Ag2Ni3(HPO4)(PO4)2 (Ima2): theory against experiment

Volume: calculated: r2SCAN+U 10.89 Å³/atom | lab: 10.77 Å³/atom (296 K, diffraction)